Calculated properties

DFT (PBEsol) gives La2AuCuSe4 in Pma2 (-3.6% biaxial strain in the (001) plane) a longest distance from Se to its first shell of neighbours of 2.964 Å and a strain normal to the (001) plane of 4.525 %. rev-vdW-DF2 predicts that tetragonal VPbO<sub>3</sub> has a net moment of 0.00 μB/atom. rigid-ion Morse (force field) predicts that Ge3SiO8 in P2 (+1.5% uniaxial strain along [100]) has an energy relative to the unstrained cell of 2.396 meV/atom and a uniaxial stress, positive in tension of 5.616 GPa. SCAN gives half-Heusler BiPdY a volume of 24.6 Å³/atom. PET-OMAD-S (machine-learned potential) predicts that orthorhombic W<sub>2</sub>TeO<sub>9</sub> in Cmmm, no. 65 has a volume of 15.2 Å³/atom. PBE+D3(BJ) gives trigonal ordered SnSTe<sub>0.5</sub>Se<sub>0.5</sub> in P3m1, no. 156 an energy of formation of -0.34 eV/atom. DFT (PBEsol) gives rock-salt ZrC in Fm-3m (remark: without LO-TO splitting) a top optical phonon of 442 cm-1. As measured, it has a zone-centre TO phonon of 13 THz, or 434 cm⁻¹ (zone-centre optical mode, TO and LO not distinguished). vdW-DF-cx predicts that VTaSe4 in P-6m2 (spins alternating (10-10) planes) has a net moment of 0.00 μB/atom. DFT-LDA gives orthorhombic CrTiO<sub>2</sub>Br<sub>2</sub> in Pmm2, no. 25 (remark: doubtful: it includes the strain energy of another functional's geometry) an energy of formation of -2.11 eV/atom. DFT (PBE) predicts that trigonal AlWN<sub>2</sub> in P3m1, no. 156 has a density of 10.16 g/cm³, a mean distance to the nearest neighbour of 2.069 Å, a lattice constant a of 5.787 Å, a lattice constant c of 5.385 Å and a mean distance from the Al site to its 6 nearest neighbours of 2.111 Å. PBE+U gives SrLuFe2O5 in Pmma an energy of formation of -2.59 eV/atom. DFT (PBE) gives monoclinic ordered In<sub>0.5</sub>Ga<sub>0.5</sub>Sb in Cm, no. 8 (biaxially strained by -1.2% in the (100) plane) a calculated band gap of 0.00 eV. As measured, unstrained In0.5Ga0.5Sb (alloy, F-43m) has a band gap of 0.34 eV. DFT (PBEsol) gives SOD-MgO (remark: doubtful: it includes the strain energy of another functional's geometry) an energy relative to the wurtzite structure of 80.58 meV/atom. SCAN gives B2 HfCo in Pm-3m, no. 221 a volume of 15.5 Å³/atom. Measurements on it find a volume of 15.84 Å³/atom (diffraction). DFT (PBE) gives α-NaS (-2% uniaxial strain parallel to [1-100]) a mean electron mass of 0.38 m_e. EAM (force field) gives Ti3MoAl8 in Amm2 (+0.75% uniaxial strain along [100]) an energy relative to the unstrained cell of 0.112 meV/atom and a uniaxial stress, positive in tension of 0.212 GPa. SevenNet-0 (machine-learned potential) predicts that trigonal Sn<sub>2</sub>ZnPt in P-3m1, no. 164 has a lowest optical phonon at the zone centre (negative if imaginary) of 57.00 cm⁻¹. DFT-LDA predicts that B1 YSe (biaxially strained by +1.2% in the (001) plane) has a volume of 22.9 Å³/atom. When unstrained YSe (Fm-3m) is measured, the volume is 23.76 Å³/atom (diffraction). revPBE predicts that hexagonal Sc<sub>2</sub>Zn<sub>2</sub>O<sub>5</sub> in P6<sub>3</sub>/mmc, no. 194 has a calculated band gap of 2.67 eV. PET-OMAD-S (machine-learned potential) gives orthorhombic NbTiSi<sub>4</sub> in Amm2, no. 38 a bulk modulus of 144 GPa. r2SCAN meta-GGA predicts that FeB-type TiSi in Pnma, no. 62 has a volume of 14.7 Å³/atom. r2SCAN meta-GGA predicts that monoclinic Pt<sub>2</sub>IrPd<sub>3</sub>Ge<sub>3</sub> in Pm, no. 6 has a volume of 15.4 Å³/atom. rigid-ion Morse (force field) predicts that MgScAlO4 in R3m (+1.6% uniaxial strain along [11-20]) has a volume of 10.8 Å³/atom. PET-OMAD-S (machine-learned potential) predicts that an ultrathin sheet of PtSn<sub>2</sub>ZrSe<sub>8</sub> (biaxially strained in plane by +2.25%) has an energy relative to the unstrained cell of 8.334 meV/atom and a mean in-plane stress, positive in tension of 1.398 N/m.